Simulation summary

crystal & symmetry & lab value & functional & remark & result \\
\hline
Co$_{2}$IrO$_{4}$ & #164 & - & r2SCAN+U & the magnetic order is undecided & highest magnetic moment on any atom 2.42 Bohr magnetons; spontaneous magnetization 0.00 T; magnitude of the spin polarisation P at the Fermi energy 0.00 % \\
GeV3OS4 & P-1 & - & r2SCAN+rVV10 & - & highest magnetic moment on any atom 1.79 Bohr magnetons; spontaneous magnetization 0.14 T; magnitude of the spin polarisation P at the Fermi energy 20 %; lowest energy among non-FM spin configurations, referenced to FM -72 meV per magnetic atom \\
SrBi$_{2}$NiSe$_{5}$ & #11 & - & r2SCAN meta-GGA & the magnetic order is undecided & highest magnetic moment on any atom 0.53 Bohr magnetons; spontaneous magnetization 0.00 T; magnitude of the spin polarisation P at the Fermi energy 0.00 %; lowest energy among non-FM spin configurations, referenced to FM -2 meV per magnetic atom \\
lead monofluoride & #166 & - & r2SCAN+rVV10 & - & highest magnetic moment on any atom 0.06 Bohr magnetons; spontaneous magnetization 0.08 T; magnitude of the spin polarisation P at the Fermi energy 7 % \\
NiSb3O6 & Cmmm & - & r2SCAN+U+rVV10 & - & highest magnetic moment on any atom 1.66 Bohr magnetons; spontaneous magnetization 0.00 T; magnitude of the spin polarisation P at the Fermi energy 0.00 %; lowest energy among non-FM spin configurations, referenced to FM -5 meV per magnetic atom \\
Ba3Sc2V2As2O5 & I4/mmm & - & r2SCAN meta-GGA & - & highest magnetic moment on any atom 1.76 Bohr magnetons; spontaneous magnetization 0.00 T; lowest energy among non-FM spin configurations, referenced to FM -78 meV per magnetic atom \\
NiO & P63/mmc & NiO (rock salt, Fm-3m): ordered moment = 2 μB (for Ni) & r2SCAN meta-GGA & - & highest magnetic moment on any atom 1.55 Bohr magnetons; spontaneous magnetization 0.00 T; lowest energy among non-FM spin configurations, referenced to FM -134 meV per magnetic atom \\
Cr$_{2}$Ge & #139 & - & r2SCAN meta-GGA & - & highest magnetic moment on any atom 3.21 Bohr magnetons; spontaneous magnetization 0.00 T; magnitude of the spin polarisation P at the Fermi energy 0.00 % \\
AcMnN$_{2}$ & #5 & - & r2SCAN meta-GGA & - & highest magnetic moment on any atom 3.18 Bohr magnetons; spontaneous magnetization 0.00 T; lowest energy among non-FM spin configurations, referenced to FM -203 meV per magnetic atom \\
V$_{2}$SiO$_{6}$ & #15 & - & r2SCAN+U & - & highest magnetic moment on any atom 0.69 Bohr magnetons; spontaneous magnetization 0.00 T; lowest energy among non-FM spin configurations, referenced to FM -5 meV per magnetic atom \\
V$_{3}$Se$_{5}$ & #15 & - & r2SCAN+rVV10 & - & highest magnetic moment on any atom 1.73 Bohr magnetons; spontaneous magnetization 0.36 T; magnitude of the spin polarisation P at the Fermi energy 97 %; lowest energy among non-FM spin configurations, referenced to FM 65 meV per magnetic atom \\
AgNiF$_{4}$ & #109 & - & r2SCAN meta-GGA & - & highest magnetic moment on any atom 1.67 Bohr magnetons; spontaneous magnetization 0.00 T; lowest energy among non-FM spin configurations, referenced to FM -54 meV per magnetic atom \\
L12 Fe3Ga & Pm-3m & Fe3Ga (Fm-3m): ordered moment = 2.5 μB (for Fe) & r2SCAN meta-GGA & - & highest magnetic moment on any atom 2.60 Bohr magnetons; spontaneous magnetization 1.75 T; magnitude of the spin polarisation P at the Fermi energy 48 %; lowest energy among non-FM spin configurations, referenced to FM 155 meV per magnetic atom \\
FeHf2ZrN5 & C2/m & - & r2SCAN meta-GGA & - & highest magnetic moment on any atom 3.24 Bohr magnetons; spontaneous magnetization 0.00 T; magnitude of the spin polarisation P at the Fermi energy 0.00 %; lowest energy among non-FM spin configurations, referenced to FM -477 meV per magnetic atom \\
Ga$_{2}$SnVO$_{4}$ & #143 & - & r2SCAN+U+rVV10 & the magnetic order is undecided & highest magnetic moment on any atom 1.58 Bohr magnetons; spontaneous magnetization 0.23 T; magnitude of the spin polarisation P at the Fermi energy 24 %; lowest energy among non-FM spin configurations, referenced to FM 0.0 meV per magnetic atom \\
Y$_{2}$BeSi$_{2}$ & #38 & - & r2SCAN meta-GGA & - & highest magnetic moment on any atom 0.08 Bohr magnetons; spontaneous magnetization 0.03 T; magnitude of the spin polarisation P at the Fermi energy 8 %; lowest energy among non-FM spin configurations, referenced to FM 13.6 meV per magnetic atom \\